LaYTi2Se6 (space group Fm-3m) was studied in RPBE, where its atomic volume equals 24.9 Å^3/atom.
α-quartz germanium dioxide was studied in SevenNet-l3i5+D3(BJ) (machine-learned potential), where its atomic volume equals 13.8 Å^3/atom. Experiment gives it a volume of 13.54 Å³/atom (298 K, diffraction).